DFT results

1. C15 ScCo2: DFT (r2SCAN) unit-cell edge length a 6.897 Å; vs measured: a = 6.921 Å (C15 Cu2Mg type)
2. orthorhombic cesium bismuth selenide CsBi3Se5 (Pnma): vdW-DF2 unit-cell edge length a 23.287 Å, b 4.344 Å, unit-cell edge length c 12.969 Å; vs measured: a = 22.74, b = 4.171, c = 12.472 Å (293 K, diffraction, on the paper's own axes)
3. anti-CdCl2-type Y2C: SCAN unit-cell edge length a 3.614 Å, unit-cell edge length c 18.365 Å; vs measured: a = 3.625, c = 17.964 Å (diffraction)
4. BiCu3O2(SeO3)2Cl francisite: HSE06+D3 unit-cell edge length a 6.313 Å, b 9.576 Å, unit-cell edge length c 7.162 Å; vs measured: a = 6.354, b = 9.63, c = 7.22 Å (diffraction, on the paper's own axes)
5. alpha-Al: DFT (PBE) unit-cell edge length a 4.040 Å; vs measured: a = 4.05 Å (fcc, 298 K, X-ray diffraction)
6. FeB-type MnB (Pnma): SCAN unit-cell edge length a 5.467 Å, b 2.955 Å, unit-cell edge length c 4.094 Å; vs measured: a = 5.563, b = 2.977, c = 4.147 Å (300 K, diffraction, on the paper's own axes)
7. beta-PbO2 (P42/mnm): revPBE+D3 unit-cell edge length a 5.031 Å, unit-cell edge length c 3.444 Å; vs measured: a = 4.946, c = 3.379 Å (rutile)
8. orthorhombic CuSe3Br (Pmna): r2SCAN0 unit-cell edge length a 14.333 Å, b 4.755 Å, unit-cell edge length c 7.636 Å; vs measured: a = 14.363, b = 4.488, c = 7.696 Å (diffraction, on the paper's own axes)
9. KInS2 (C2/c): RPBE unit-cell edge length a 11.415 Å, b 11.415 Å, unit-cell edge length c 15.624 Å, lattice parameter β 100.62 °
10. monoclinic ZnB12O14(OH)10 (P21/c): optB86b-vdW unit-cell edge length a 11.499 Å, b 8.576 Å, unit-cell edge length c 8.681 Å, lattice parameter β 102.61 °
11. NaCl-type CaSe: vdW-DF-cx unit-cell edge length a 5.885 Å; vs measured: a = 5.927 Å
12. FeB-type LaSi: AM05 unit-cell edge length a 8.351 Å, b 3.961 Å, unit-cell edge length c 5.984 Å; vs measured: a = 8.38, b = 3.99, c = 6.02 Å (diffraction, on the paper's own axes)